First-principles data

2H delafossite AgAlO₂, Cu-on-Ag substitution, 1 in 8 by r²SCAN => computed max. energy gap near EF 1.624 eV, computed electronic gap between occupied and empty levels 1.624 eV [experiment: undoped AgAlO2 (Pna21): band gap = 2.83 eV]
NaCdSbS₃ (No. 15) by LDA => computed max. energy gap near EF 1.050 eV, computed electronic gap between occupied and empty levels 1.050 eV
AgZn₂InTe₄ (No. 121), Cd-on-In substitution, 1 in 4 by DD-RSH-CAM => computed max. energy gap near EF 1.248 eV, highest spin magnetic moment among all atomic sites 0.099 Bohr magnetons
beta-PtO₂, neutral vacant O site, 24-atom cell by r²SCAN => computed max. energy gap near EF 0.434 eV, computed electronic gap between occupied and empty levels 0.434 eV [experiment: PtO2 (P-3m1): band gap = 1.8 eV (nanostructure, quoted from Jin et al.)]